Simulation summary

VGa in Cmcm (-1.5% biaxial strain in the (001) plane) was studied in r2SCAN meta-GGA, where its density of states within about 0.2 eV of the Fermi energy equals 0.440 states/eV per atom, its mean carrier speed at the Fermi energy equals 3.064 10⁵ m/s, its E_strain equals 4.604 meV atom⁻¹ and its avg. in-plane stress (+ = tension) equals -3.723 GPa.
Within HSE06 hybrid DFT, TaO in P4/nmm is found to have a calculated band-gap energy of 0.00 eV.
PbHfO3 in R-3, No. 148 was studied in r2SCAN meta-GGA (remark: doubtful: two programs disagree under PBEsol), where its cell length c equals 19.96 Å.
Pb5SnS5Te in P3m1, No. 156 (-2% biaxial strain in the (11-20) plane) was studied in rVV10, where its density of states within about 0.4 eV of the Fermi energy equals 0.074 states/eV per atom.
Within r2SCAN meta-GGA, LuScZnIn in I4/mmm (+1.5% biaxial strain in the (110) plane) is found to have a density of states within about 0.2 eV of the Fermi energy of 0.640 states/eV per atom, an E_strain of 2.556 meV atom⁻¹ and an avg. in-plane stress (+ = tension) of 1.270 GPa.
TaMo in Cmme, No. 67 was studied in HSEsol, where its calculated band-gap energy equals 0.00 eV.
Within MACE-MPA-0 (machine-learned potential), CaSi2 in P4332 is found to have a mean atomic volume of 21.4 Å^3/atom. Experiment gives CaSi2 (P-3m1) a volume of 22.25 Å³/atom (diffraction).
ceria (CeO2) in Fm-3m, No. 225 (+2% biaxial strain in the (001) plane, other dimensions held) was studied in EV93, where its calculated Eg^dir equals 1.862 eV. Experiment gives unstrained CeO2 (fluorite, Fm-3m) a smallest direct gap of 3.37 eV (powder, diffuse reflectance).
Within SevenNet-l3i5 (machine-learned potential), InGa3SbAs3 in Amm2 (at 2 GPa) is found to have a lowest ω_opt(Γ) (< 0 if imaginary) of 50.58 cm^-1.
ScZrMo4 in F-43m, No. 216 was studied in SCAN, where its density of states within about 0.2 eV of the Fermi energy equals 0.725 states/eV per atom.
Li2TiO3 in Cmmm, No. 65 was studied in r2SCAN meta-GGA, where its lowest ω_opt(Γ) (< 0 if imaginary) equals -125.0 cm^-1.
CuAu-ordered CuInS2 in P-4m2 (+3% biaxial strain in the (110) plane, other dimensions held) was studied in LC-ωPBE, where its calculated band-gap energy equals 6.06 eV. When unstrained CuInS2 (chalcopyrite) is measured, the band gap is 1.5 eV (direct, rounded value).
Within r2SCAN+D3(BJ), NbSnS2Se2 in P-3m1 (+1.2% biaxial strain in the (0001) plane) is found to have a calculated band-gap energy of 0.00 eV.
LaYTl2Te2S2 in P2/m, No. 10 was studied in DFT (PBEsol), where its E_form equals -1.20 eV per atom.
Zr2N2Te in P63/mmc, No. 194 was studied in HSE06 hybrid DFT, where its mean atomic volume equals 16.5 Å^3/atom.
Ni2PdZn3 in P4/mmm, No. 123 was studied in DFT (PBEsol), where its lowest ω_opt(Γ) (< 0 if imaginary) equals 114.5 cm^-1.